Computed values

Within optB86b-vdW, Ru<sub>2</sub>AlSi (P4/mmm) (superlattice with a 1 + 1 repeat) is found to have an atomic volume of 12.9 A^3/atom.

YAg (R-3m) was studied in PBEsol, where its atomic volume equals 23.0 A^3/atom. Measurements on YAg (Pm-3m) find a volume of 23.70 Å³/atom (diffraction).